Calculated properties

CdIn2O4 (space group I41/amd), C substituting for O, 1 in 16 / hybrid DFT (HSE06) / calculated maximum gap around the Fermi energy 1.097 eV / calculated energy of the lowest unoccupied state relative to the highest occupied state 1.097 eV / net spin magnetisation per cell 2 Bohr magnetons / max. atomic spin moment ms 0.730 Bohr magnetons
chalcopyrite CuAlTe₂, Be_Al defect, substitution level 1/8 / DFT (r2SCAN) / calculated maximum gap around the Fermi energy 1.749 eV / calculated energy of the lowest unoccupied state relative to the highest occupied state 0.000 eV; vs observed: undoped CuAlTe2 (I-42d): band gap 2.06 eV
ordered In₀.₅Ga₀.₅As (space group I4̄2m) / hybrid DFT (HSE06) / calculated maximum gap around the Fermi energy 0.739 eV / calculated energy of the lowest unoccupied state relative to the highest occupied state 0.739 eV; vs observed: In0.5Ga0.5As (alloy): band gap 0.8 eV (polycrystal, 100 K, direct, n = 5e16 to 2.5e18 cm-3, photoconductivity)
GaSe (space group P6̄m2) / MGGAC / calculated maximum gap around the Fermi energy 1.996 eV / calculated energy of the lowest unoccupied state relative to the highest occupied state 1.996 eV; vs observed: band gap 2.0 eV (300 K)
β′-MoO3 (space group P21/c), Au substituting for Mo (6-fold site), 1 in 8 / PBEsol0 / calculated maximum gap around the Fermi energy 2.653 eV / calculated energy of the lowest unoccupied state relative to the highest occupied state 2.653 eV / net spin magnetisation per cell 1 Bohr magnetons / max. atomic spin moment ms 0.852 Bohr magnetons; vs observed: undoped MoO3 (orthorhombic alpha-MoO3, Pnma): band gap 3.2 eV
Na2YTlBr6 (space group R3), Pb substituting for Tl, 1 in 4 / hybrid DFT (HSE06) / calculated maximum gap around the Fermi energy 2.870 eV / calculated energy of the lowest unoccupied state relative to the highest occupied state 1.778 eV / net spin magnetisation per cell 1 Bohr magnetons / max. atomic spin moment ms 0.418 Bohr magnetons
ordered Sn₀.₄Ge₀.₆Te (space group Cm), Teᵢ⁰ defect, 40-atom supercell / hybrid DFT (HSE06) / calculated maximum gap around the Fermi energy 0.334 eV / calculated energy of the lowest unoccupied state relative to the highest occupied state 0.334 eV
LaYTiO₅ (space group P1) / RS-DDH / calculated maximum gap around the Fermi energy 5.111 eV / calculated energy of the lowest unoccupied state relative to the highest occupied state 5.111 eV
Ca₂GeP₂ (space group Cmc2₁), Ca_Ge⁰ defect, 30-atom supercell / DFT (LDA) / calculated maximum gap around the Fermi energy 0.241 eV / calculated energy of the lowest unoccupied state relative to the highest occupied state 0.241 eV
Na₃GaI₄ (space group I4/mmm), Si_Ga defect, substitution level 1/4 / hybrid DFT (HSE06) (remark: doubtful) / calculated maximum gap around the Fermi energy 1.540 eV / net spin magnetisation per cell 1 Bohr magnetons / max. atomic spin moment ms 0.536 Bohr magnetons
La₂HfO₅ (space group Cmcm) / r²SCAN0 / calculated maximum gap around the Fermi energy 5.987 eV / calculated energy of the lowest unoccupied state relative to the highest occupied state 5.987 eV
Hg₃ZrSe₂Cl₆ (space group P2₁/c) / HSE06+D3(BJ) / calculated maximum gap around the Fermi energy 3.854 eV / calculated energy of the lowest unoccupied state relative to the highest occupied state 3.854 eV
Sr2TeH2 (space group I4/mmm) / N12-SX / calculated maximum gap around the Fermi energy 2.272 eV / calculated energy of the lowest unoccupied state relative to the highest occupied state 2.272 eV
M'-LuTaO₄, Hf_Lu defect, substitution level 1/4 / DD-r²SCANH / calculated maximum gap around the Fermi energy 4.089 eV / calculated energy of the lowest unoccupied state relative to the highest occupied state 2.070 eV / net spin magnetisation per cell 1 Bohr magnetons
ordered Ge₀.₂Si₀.₈O₂ (space group F222), V_O⁰ defect (site 1 of 3), 30-atom supercell / DD-RSH-CAM / calculated maximum gap around the Fermi energy 9.350 eV / calculated energy of the lowest unoccupied state relative to the highest occupied state 9.350 eV
Hf₂Pt₃S₇Se₃, ultrathin sheet / HISS+SOC / calculated maximum gap around the Fermi energy 1.866 eV / calculated energy of the lowest unoccupied state relative to the highest occupied state 1.866 eV
3R β-CuCNS (space group R3m), Se substituting for Cu, 1 in 16 / hybrid DFT (HSE06) / calculated maximum gap around the Fermi energy 3.456 eV / calculated energy of the lowest unoccupied state relative to the highest occupied state 0.000 eV / net spin magnetisation per cell 1 Bohr magnetons / max. atomic spin moment ms 0.165 Bohr magnetons; vs observed: undoped CuCNS (beta, hexagonal (rhombohedral), R3m): band gap 3.6 eV (powder, UV-visible absorption)
NaAuPbSe2 (space group P-1), neutral Se interstitial, 30-atom cell / hybrid DFT (HSE06) / calculated maximum gap around the Fermi energy 1.600 eV / calculated energy of the lowest unoccupied state relative to the highest occupied state 1.600 eV
InGaS2 (space group P63mc) / DFT (LDA) / calculated maximum gap around the Fermi energy 0.813 eV / calculated energy of the lowest unoccupied state relative to the highest occupied state 0.813 eV
Ba₃SrTa₂O₉ (space group P3̄m1), Ge_Ta defect, substitution level 1/4 / DFT (r2SCAN) / calculated maximum gap around the Fermi energy 3.804 eV / calculated energy of the lowest unoccupied state relative to the highest occupied state 0.000 eV
MgIn₂GeN₄ (space group I4̄2m), Al_Mg defect, substitution level 1/5 / hybrid DFT (HSE06) / calculated maximum gap around the Fermi energy 1.718 eV / calculated energy of the lowest unoccupied state relative to the highest occupied state 0.000 eV
RbNa₂H₃ (space group Immm) / DFT (r2SCAN) / calculated maximum gap around the Fermi energy 3.543 eV / calculated energy of the lowest unoccupied state relative to the highest occupied state 3.543 eV
SnHfGe₂O₇ (space group C2), Fᵢ⁰ defect, 33-atom supercell / hybrid DFT (HSE06) / calculated maximum gap around the Fermi energy 2.103 eV / calculated energy of the lowest unoccupied state relative to the highest occupied state 1.316 eV / net spin magnetisation per cell 1 Bohr magnetons / max. atomic spin moment ms 0.233 Bohr magnetons
Ag₃InTiSe₄ (space group P4̄3m), V_Ag⁰ defect, 36-atom supercell / DFT-PBEsol / calculated maximum gap around the Fermi energy 1.212 eV / calculated energy of the lowest unoccupied state relative to the highest occupied state 0.000 eV
hexagonal ZnTiO₃, Mg_Ti defect, substitution level 1/8 / hybrid DFT (HSE06) / calculated maximum gap around the Fermi energy 4.045 eV / calculated energy of the lowest unoccupied state relative to the highest occupied state 0.000 eV / net spin magnetisation per cell 2 Bohr magnetons / max. atomic spin moment ms 0.315 Bohr magnetons; vs observed: undoped ZnTiO3 (R-3): band gap 3.06 eV
RbBeF₃ (space group P2₁2₁2₁), Hᵢ⁰ defect, 40-atom supercell / revM06 / calculated maximum gap around the Fermi energy 6.355 eV / calculated energy of the lowest unoccupied state relative to the highest occupied state 6.355 eV / net spin magnetisation per cell 1 Bohr magnetons
ordered ZnSe₀.₅Te₀.₅ (space group Cm), V_Se⁰ defect (site 1 of 3), 36-atom supercell / PBEsol+D3(BJ) / calculated maximum gap around the Fermi energy 1.246 eV / calculated energy of the lowest unoccupied state relative to the highest occupied state 1.246 eV; vs observed: undoped ZnSe0.5Te0.5 (alloy, F-43m): band gap 2.3 eV
chalcopyrite ZnSnP2 (space group I-42d), F substituting for P, 1 in 16 / DD-r²SCANH / calculated maximum gap around the Fermi energy 1.165 eV / calculated energy of the lowest unoccupied state relative to the highest occupied state 1.165 eV; vs observed: undoped ZnSnP2 (chalcopyrite, I-42d): band gap 1.6 eV
ordered Cs₀.₅Li₀.₅I (space group Immm), V_Cs⁰ defect, 32-atom supercell / hybrid DFT (HSE06) (remark: doubtful: the moment doesn't fit the electron count, so bands are partly filled on this k-mesh) / calculated maximum gap around the Fermi energy 4.425 eV / calculated energy of the lowest unoccupied state relative to the highest occupied state 0.000 eV / net spin magnetisation per cell 0.628 Bohr magnetons / max. atomic spin moment ms 0.008 Bohr magnetons
Ga₄NP₂As (space group P4̄m2) / PBEsol+D3(BJ) / calculated maximum gap around the Fermi energy 0.266 eV / calculated energy of the lowest unoccupied state relative to the highest occupied state 0.266 eV
InRhF6 (space group R-3), Mn substituting for Rh, 1 in 4 / hybrid DFT (HSE06) (remark: doubtful) / calculated maximum gap around the Fermi energy 2.726 eV / net spin magnetisation per cell 4 Bohr magnetons
Na₂YScSe₄ (space group P2/m) / hybrid DFT (HSE06) / calculated maximum gap around the Fermi energy 2.411 eV / calculated energy of the lowest unoccupied state relative to the highest occupied state 2.411 eV